| Formula | Symmetry | System | Functional | Remark | Result | lab value |
|---|---|---|---|---|---|---|
| AuTlGa | Imma | - | PBE+D3(BJ) | - | calculated band gap 0.00 eV | - |
| (11-20) Zn2SeTe surface | R3m | 8.4 Å film | Stillinger-Weber (force field) | - | surface energy per unit area 0.78 J m-2 | - |
| (11-20) HfZrC2 surface | R-3m | 6.6 Å film | PBEsol | - | ⟨d_NN⟩ 2.164 Å; vertical distance between the film's topmost and bottommost nuclei 4.693 Å; minimum atomic pair distance r_min 2.149 Å | - |
| (10-10) dhcp K surface | - | 12.2 Å film | PBEsol | - | calculated band gap 0.00 eV | bulk K (phase not stated): band gap = 0 eV (a metal, no gap) |
| (100) SrCu2As2 surface | I4/mmm | 4.1 Å film | PBEsol | - | calculated band gap 0.00 eV | bulk SrCu2As2 (I4/mmm): band gap = 0 eV (a metal, no gap) |
| (100) MgZn2SeTe2 surface | Imm2 | 6.4 Å film | PBE+D4 | - | EA 3.44 eV | - |
| CrB | - | slab cut parallel to the (001) plane, about 7 Å thick, with Fe for the outermost Cr | PBE | - | electron work function 4.75 eV | - |
| tetragonal SrTiO3 | I4/mcm | neutral V_O (6-fold site), 40-atom cell | PBEsol | - | calculated largest E_g near the Fermi energy 2.175 eV; calculated HOMO-LUMO gap 0.000 eV | undoped SrTiO3 (perovskite, I4/mcm): band gap = 3.22 eV (single crystal, 8 K, photoluminescence) |
| NaSrIn3P4 | P-43m | Mg substituting for Na, 1 in 4 | PET-OMat-S+D3(BJ) (machine-learned potential) | - | substitutional energy -1.12 eV | - |
| NaLaOSe | R3m | - | HSE06@PBE | - | calculated band gap 3.00 eV | - |
| MgCd2Zn2CoO6 | Cm | - | PBEsol | doubtful: it includes the strain energy of another functional's geometry | ΔH_f -1.36 eV per atom | - |
| Co2AlSi2 | P-3m1 | (0001) surface, 4.6 Å film | PBEsol | - | calculated band gap 0.00 eV | - |
| Hf2ZrCN2 | I4/mmm | - | PBE | - | ΔH_f -1.52 eV per atom | - |
| MnP-type PdSi | Pnma | (100) surface, 8.3 Å film | PBEsol | - | electron work function 4.94 eV | - |
| ScInAl2S6 | R3 | Ge_Al (site 1 of 2), 1 in 8 | PET-OMat-S (machine-learned potential) | - | substitutional energy 2.38 eV | - |
| rutile-type RuO2 | - | neutral N_i, 24-atom cell, Ru-rich | PBEsol | - | defect formation energy 3.58 eV | - |
| LiNbO3-type LiOsO3 | R3c | (11-20) surface, 10.1 Å film | PBE | - | calculated band gap 0.00 eV | - |
| (001) FeB surface | Cmcm | 5.9 Å film | r2SCAN | - | average DOS within approximately ±0.2 eV of the Fermi level 0.480 states/eV per atom; electron spin polarization in an energy window around E_F -49.89 %; maximum atom-resolved spin moment 2.059 μ_B | - |
| ScInN2 | P2/m | neutral V_In (site 1 of 2), 24-atom cell | PBE | doubtful: the moment doesn't fit the electron count, so bands are partly filled on this k-mesh | net spin magnetisation per cell 1.18 μ_B; maximum atom-resolved spin moment 0.392 μ_B | - |
| InGa3Al2N6 | P3m1 | neutral V_N (site 4 of 6), 36-atom cell | PBEsol | - | average nearest-neighbor outward relaxation at the defect site -0.013 Å; maximum atomic displacement in the host lattice 0.292 Å | - |
| GeSi3 | P3m1 | neutral V_Ge (site 3 of 4), 48-atom cell, Si-rich | MACE-MPA-0 (machine-learned potential) | - | defect formation energy 2.20 eV | - |
| CdHgSeTe | R3m | As_Se, 1 in 7 | PBE | - | lattice constant a 4.516 Å; unit-cell parameter c 22.47 Å; mean dopant-site bond length (CN = 4) 2.615 Å; volume change per atom -0.574 % | - |
| MgZnO2 | P4/mmm | Cu_Mg, 1 in 8 | PET-OMat-S (machine-learned potential) | - | substitutional energy 5.05 eV | - |
| calcite-type ScBO3 | - | Ge_B, 1 in 8 | PBE | - | calculated largest E_g near the Fermi energy 2.416 eV; calculated HOMO-LUMO gap 0.522 eV | - |
| Hf2Se3S | Cm | - | PBE0@PBE | - | calculated direct band gap 1.819 eV | Hf2Se3S (alloy, P-3m1): band gap = 1.35 eV (300 K, optical absorption edge) |
| TaNb2N3 | Amm2 | W_Ta, 1 in 5 | r2SCAN | - | average DOS within approximately ±0.4 eV of the Fermi level 0.083 states/eV per atom | - |
| β-tin-type InSb | I-4m2 | (100) surface, 5.8 Å film | PBEsol | - | electron work function 4.41 eV | InSb (zinc blende, F-43m): work function = 4.77 eV |
| InAlPAs | P3m1 | - | HSE06 | - | calculated band gap 1.42 eV | - |
| Bi2Sb2Se3Te3 | R3m | Br_Te (site 2 of 3), 1 in 12 | r2SCAN+D3(BJ) | - | lattice constant a 4.225 Å; unit-cell parameter c 60.08 Å; mean dopant-site bond length (CN = 3) 3.010 Å; volume change per atom 0.322 % | - |
| Al2InGa3Sb6 | P31m | Cd_Ga, 1 in 9 | PBEsol | - | lattice constant a 7.574 Å; unit-cell parameter c 7.209 Å; mean dopant-site bond length (CN = 4) 2.758 Å; volume change per atom 0.396 % | - |
| LiI | P63mc | (10-10) surface, 4.0 Å film | PBE | - | surface energy per unit area 0.09 J m-2 | - |
| MgTe | - | slab cut parallel to the (11-20) plane, about 9 Å thick, with S for the outermost Te | PW91 | - | calculated direct band gap 2.755 eV | - |